DFT results

| crystal | symmetry | system | functional | remark | result | experimental value |
|---|---|---|---|---|---|---|
| trigonal indium aluminum nitride (InAl2N3) | P3m1, #156 | Hg-on-In substitution (site 1 of 2), site fraction 1/8 | SCAN | - | theoretical widest gap near the Fermi level 1.056 eV; theoretical gap between filled and empty levels 0.000 eV | - |
| HgZn3S4 | Pm | under +2% of biaxial strain in the (010) plane ({11-20} on the underlying hexagonal axes) | DFT (PBEsol) | - | lattice constant a 6.490 Å; lattice constant b 3.784 Å; lattice constant c 6.861 Å | - |
| tetragonal lead tin titanium oxide (Pb2SnTiO6) | P4mm, #99 | neutral interstitial Li, 30-atom supercell, referenced to the pure elements | DFT (PBE) | doubtful: it includes the strain energy of another functional's geometry | formation energy 0.35 eV | - |
| rhombohedral GeBi2SeTe3 | R3m, #160 | two-dimensional structure, 1L nanosheet | rev-vdW-DF2 | doubtful: the k-mesh, or the interpolation on it, may be too coarse | density of states within about 0.2 eV of the Fermi level 0.195 states/eV per atom | - |
| monoclinic TeSeO6 | C2, #5 | two-dimensional structure, 1L nanosheet | r2SCAN+D3(BJ) | - | theoretical smallest direct gap 3.427 eV | - |
| orthorhombic Al4Sb3Bi | Pmm2, #25 | - | r2SCAN meta-GGA | - | highest zone-centre vibration of the computed cell 337.8 cm⁻¹ | - |
| NbMoSSe3 | P3m1 | In substituting for Mo (next to 6 Se), 1 in 6 | r2SCAN+rVV10 | - | lattice constant a 3.393 Å; lattice constant c 25.58 Å; mean distance from the doped site to its 6 nearest neighbours 2.753 Å; change in volume per atom 2.304 % | - |
| rhombohedral ordered Sc0.5Al0.5N(11-20) surface | R-3m, #166 | film thickness 6.1 Å | SCAN | - | electron affinity 2.33 eV | - |
| YFeNiPt3 | P-6m2 | - | r2SCAN meta-GGA | - | theoretical band gap 0.00 eV | - |
| rhombohedral lutetium indium oxide (LuInO3) | R-3, #148 | (10-11) facet, film thickness 9.2 Å | r2SCAN meta-GGA | - | surface energy 1.95 J/m2 | - |
| rhombohedral ordered In1.5Al0.5O3 | R3, #146 | neutral vacant In site (site 3 of 3), 40-atom supercell, referenced to the pure elements | DFT (PBE) | - | formation energy 7.85 eV | - |
| WMo7N8 | Pmm2 | Ta substituting for Mo (site 3 of 5), 1 in 14 | r2SCAN meta-GGA | - | substitution energy -1.33 eV | - |
| trigonal ordered GaTe0.5Se0.5 | P-3m1, #164 | two-dimensional structure, layer count 4 | r2SCAN+D3(BJ) | - | theoretical smallest direct gap 1.151 eV | GaTe0.5Se0.5 (alloy, monoclinic, C2/m): band gap 1.8 eV (nanostructure, photoluminescence) |
| monoclinic platinum zinc cobalt oxide (Pt2ZnCoO4) | P2/m, #10 | P-on-O substitution (next to 1 Co, 1 Pt and 2 Zn), site fraction 1/16 | DFT (PBEsol) | doubtful | density of states within about 0.4 eV of the Fermi level 0.465 states/eV per atom | - |
| monoclinic hafnium zirconium gallium nitride (Hf5ZrGa2N2) | Cm, #8 | - | DFT (PBEsol) | - | volume 16.1 Å³/atom | - |
| tetragonal ordered Si0.5Sn0.25Ge0.25 | P-4m2, #115 | - | GFN1-xTB (tight binding) | - | volume 24.9 Å³/atom | - |
| MoTaS4 | P-6m2 | Sb substituting for S (next to 3 Ta), 1 in 16 | DFT (PBE) | - | density of states within about 0.4 eV of the Fermi level 0.308 states/eV per atom | - |
| hexagonal Au-Ag-Sn compound Au3Ag3Sn2 | P-6m2, #187 | Bi-on-Sn substitution (site 1 of 2), 25% Bi-doped | RPBE | doubtful | density of states within about 0.4 eV of the Fermi level 0.269 states/eV per atom | - |
| cubic vanadium nickel phosphide (VNiP) | F-43m, #216 | (110) facet, film thickness 7.6 Å | PET-OMat-S (machine-learned potential) | - | surface energy 1.20 J/m2 | - |
| AgCu2Sn | Amm2 | - | DFT (PBEsol) | - | density of states within about 0.4 eV of the Fermi level 0.264 states/eV per atom | - |
| orthorhombic ZrHf2SiO8 | Pmmm, #47 | - | AM05 | - | formation energy -3.13 eV/atom | - |
| trigonal Ge3C | P3m1, #156 | neutral vacant Ge site (site 4 of 6), supercell size: 32 atoms, chemical potential limit: Ge-rich | DFT (PBEsol) | doubtful | formation energy -0.45 eV | - |
| Li3As | P6/mmm | (11-20) surface, 9.0 Å film | DFT (PBE) | - | electron affinity 2.89 eV | - |
| tetragonal ordered Ge0.75Si0.25(100) surface | P-4m2, #115 | slab thickness 13.9 Å, H-passivated | DFT (PBEsol) | - | electron affinity 3.58 eV | - |
| monoclinic GaNbS2Se2 | Pm, #6 | two-dimensional structure, layer count 2 | SevenNet-l3i5+D3(BJ) (machine-learned potential) | - | cleavage energy 0.46 J/m2 | - |
| rhombohedral nickel tin antimonide (NiSnSb2) | R3m, #160 | - | DFT (PBEsol) | - | lattice constant a 4.215 Å; lattice constant c 21.52 Å; density 6.333 g/cm³; mean distance to the nearest neighbour 2.541 Å; shortest distance between two atoms 2.430 Å | - |
| In5GaP6 | P-4m2 | neutral Ga-on-In antisite (site 3 of 3), 24-atom cell, from the pure elements | MACE-MPA-0 (machine-learned potential) | - | formation energy -0.29 eV | - |
| Ni | Fm-3m | (001) surface, 3.5 Å film | DFT (PBE) | - | magnetic moment 0.68 μB/atom | - |
| cubic ordered Mg0.75Zn0.25O | Pm-3m, #221 | neutral vacant O site (next to 4 Mg and 2 Zn), periodic cell with 32 atoms | PBE+D3(BJ) | - | theoretical widest gap near the Fermi level 2.081 eV; theoretical gap between filled and empty levels 2.081 eV | - |
| orthorhombic W-Mo compound WMo2(010) surface | Fmmm, #69 | film thickness 6.7 Å | CHGNet 0.3.0 (machine-learned potential) | - | surface energy 2.07 J/m2 | - |
| monoclinic ordered Bi2S1.5Te1.5 | Cm, #8 | - | DFT-LDA | - | theoretical smallest direct gap 0.517 eV | Bi2S1.5Te1.5 (alloy, R-3m): band gap 0.2 eV (ARPES at 10-80 K) |
| ScZnAlO4 | R3m | Li substituting for Zn, under -3% of biaxial strain in the (0001) plane (on the ordered crystal's own axes), 1 in 4 | DFT (PBE) | doubtful: it includes the strain energy of another functional's geometry | substitution energy 0.41 eV | - |